Computed values

Sc2S3 (#70)
functional: r2SCAN with independent particles and HSE06's gap
polarization anisotropy of the absorption onset: 0.36 eV
electronic contribution to the relative permittivity at the independent-particle level: 6.83
maximum theoretical power conversion efficiency (PCE) of a solar absorber layer 500 nm thick: 6.1 %
linear absorption coefficient at a wavelength of 589 nm: 0.00 per μm

MnH6C2P2O6 (#2)
functional: DFT (r2SCAN)
B0: 54 GPa

Bi3Te2S2 (#12)
functional: r2SCAN+rVV10
volume per atom: 32.1 Å^3/atom

BaBi2O4 (#12)
functional: r2SCAN+rVV10
density ρ: 7.80 g cm⁻³
energy relative to competing phases: -11 meV per atom
cohesive energy (E_coh): 4.55 eV atom⁻¹

Na2LiAu4 (R-3m)
functional: DFT (r2SCAN)
formation energy from the elements: -0.34 eV atom⁻¹

1:2 ordered perovskite Ba3MgTa2O9
functional: r2SCAN with the gap of HSE06, with independent particles
maximum principal index of refraction at λ = 450 nm: 2.12

GeAs2S4 (#166)
functional: r2SCAN with the gap of HSE06, with independent particles
imaginary refractive index k of the film at 193 nm: 1.84
real part of the film's complex refractive index at 193 nm: 0.95

Ruddlesden–Popper Sr4V3O10
functional: DFT (r2SCAN)
formation energy from the elements: -3.04 eV atom⁻¹

CaRu2Ge2 (I4/mmm)
functional: r2SCAN with the coupling to phonons
linear specific heat coefficient γel (r2SCAN, incl. any SOC correction): 4.66 mJ/(mol K²)

ThUC2 (#166)
functional: DFT (r2SCAN)
remark: the magnetic order is undecided
maximum local magnetic moment: 0.33 μ_B
net magnetization: 0.00 T
absolute DOS spin polarization at EF: 0.00 %
magnetic energy difference ΔE = E_other − EFM (lowest-energy other order): -3 meV per magnetic atom

ordered Hg0.2Cd0.8S (#82)
functional: hybrid DFT (HSE06)
calculated E_gap: 1.73 eV

Sc3NS3 (#62)
functional: DD-r2SCANH
calculated E_gap: 2.30 eV

ordered Sn0.5Ge0.5O2 (#65)
functional: DFT (r2SCAN)
total magnetic moment per atom: 0.00 μB/atom

Mg3Pd (#194), (0001) face
functional: DFT (r2SCAN)
work function φ: 3.33 eV

NiBe4Al (#216)
functional: DFT (r2SCAN)
B0: 149 GPa

NaNi4H7 (#139)
functional: DFT (r2SCAN)
total magnetic moment per atom: 0.00 μB/atom

RbSc(SeO3)2 (R-3)
functional: DFT (r2SCAN)
calculated E_gap: 4.10 eV
experiment: RbSc(SeO3)2 (P63mc): optical gap = 4.9 eV (298 K, UV-vis diffuse reflectance)

Ba2B4Se13 (#14)
functional: DFT (r2SCAN)
volume per atom: 25.5 Å^3/atom
experiment: volume = 24.36 Å³/atom (diffraction)

TiIn (#123)
functional: DFT (r2SCAN)
formation energy from the elements: -0.27 eV atom⁻¹

Ti4AlBN2 (#194)
functional: DFT (r2SCAN)
volume per atom: 11.8 Å^3/atom

Sc2Rh12P7 (#174)
functional: DFT (r2SCAN)
formation energy from the elements: -0.96 eV atom⁻¹

Nb5AlSn2 (I4/mcm), (211) surface
functional: DFT (r2SCAN)
surface energy per unit area: 2.06 J/m^2

Zr3GeSi (#65)
functional: DFT (r2SCAN)
formation energy from the elements: -0.91 eV atom⁻¹

Hf3GeO8 (#121)
functional: AMSET without the carriers' screening of phonons (r2SCAN's bands fitted to HSE06's, with spin-orbit coupling)
Fröhlich scattering fraction for electrons in the impurity-free crystal at 900 K: 87 %
ratio of the maximum n-type power factor along the best axis to the worst-axis power factor at the same carrier concentration (AMSET, 900 K): 1.4
maximum n-type power factor along the best axis at 900 K (AMSET): 4.3 μW/(cm K²)
electrical conductivity σ calculated with AMSET for 10¹⁹ cm⁻³ electron doping at 900 K: 1 S/cm
μn from AMSET at 900 K and 10¹⁹ electrons/cm³: 1 cm² V⁻¹ s⁻¹